Simulation summary

r²SCAN gives GeSi7 [Cm] (-0.8% biaxial strain in the (001) plane) a calculated min. direct gap of 1.120 eV.
PBE0 predicts that Ag2BaS2 [I4/mmm] has a calculated min. direct gap of 2.677 eV.
TASK gives Ca2PtSe [P4/mmm] a calculated min. direct gap of 1.998 eV.
PBEsol gives Cs2S2Se2Sn2Sr [C2/m] a calculated min. direct gap of 0.853 eV.
PBEsol gives SnSrTe2 [R-3m] a calculated min. direct gap of 1.093 eV.
DD-r2SCANH predicts that potassium tantalate [Pm-3m] (-1% uniaxial strain along [111]) has a calculated min. direct gap of 4.806 eV. Experimentally, unstrained KTaO3 (Pm-3m) has a smallest direct gap of 4.15 eV (295 K, spectroscopic ellipsometry).
SCAN+rVV10 predicts that Cd5S4Te [R3m] (remark: doubtful: the gap is so narrow that the bands may be crossed or inverted) has a calculated min. direct gap of 0.103 eV. Experiment gives CdS0.8Te0.2 (alloy, wurtzite, P63mc) an optical gap of 2.0 eV (film, direct allowed transition, optical transmission).
DD-RSH-CAM gives AlBN2 [P-4m2] a calculated min. direct gap of 5.244 eV.
DD-RSH-CAM predicts that B2NP [P-4m2] (at 6 GPa) has a calculated min. direct gap of 2.178 eV.
HISS+SOC predicts that Ge2Mg2P3Sb [C2] has a calculated min. direct gap of 1.859 eV and a hole effective mass m_h* harmonically averaged over directions of 0.277 mₑ.
LC-ωPBE gives tetragonal strontium hafnate [I4/mcm] (+0.75% biaxial strain in the (110) plane) a calculated min. direct gap of 11.21 eV. Measurements on SrHfO3 (Pnma) find a band gap of 6.1 eV (film, spectroscopic ellipsometry).
HSE06 predicts that AlN3Sc2 [P-3m1] (+0.8% biaxial strain in the (0001) plane) has a calculated min. direct gap of 3.018 eV.
LDA (VWN) gives ScInN2 [I41/amd] (at 5 GPa) a calculated min. direct gap of 1.823 eV.
HSE06+D3(BJ) gives hafnium triselenide [P2_1/m] (+1.5% uniaxial strain along [010], other dimensions held) a calculated min. direct gap of 1.186 eV, an energy difference ΔE with respect to the unstrained lattice of 2.188 meV per atom and a σ (uniaxial, tension positive) of 2.100 GPa.
LC-ωPBE predicts that AsBaBiO6Sr [R3] has a calculated min. direct gap of 9.309 eV, an elastic stiffness coefficient c11 of 179.4 GPa, an elastic stiffness coefficient c12 of 171.4 GPa, an elastic stiffness coefficient c13 of 117.9 GPa, an elastic stiffness coefficient c33 of 223.6 GPa and an elastic stiffness coefficient c44 of 23.90 GPa.
B1WC predicts that AlPS4 [I-4] (+1% biaxial strain in the (001) plane) has a calculated min. direct gap of 3.772 eV.
evGW0@PBEsol gives BiGa2SbSe4Te2 [Cm] (on the lattice of In2BiSbSe4Te2) (remark: doubtful: the gap is so narrow that the bands may be crossed or inverted) a calculated min. direct gap of 0.235 eV.
rev-vdW-DF2 gives selenium tetrafluoride [P2_1] (at 1 GPa) a calculated min. direct gap of 4.440 eV.
evGW0@r2SCAN gives LiCdSeI [R3m] a calculated min. direct gap of 2.856 eV.
revPBE0 predicts that GeMgTe2 [R-3m] has a calculated min. direct gap of 2.390 eV.
mBEEF predicts that As2LuNaO7 [C2] has a calculated min. direct gap of 4.325 eV.
SCAN0 predicts that yttrium oxyorthogermanate [Cmc2_1] (+1% biaxial strain in the (001) plane) has a calculated min. direct gap of 4.880 eV.
LDA gives Cl3GeH4N [R3] (at 2 GPa) a calculated min. direct gap of 0.883 eV.
DD-r2SCANH gives trigonal cesium bismuth bromide a calculated min. direct gap of 4.359 eV. Experiment gives it a band gap of 2.56 eV (undoped).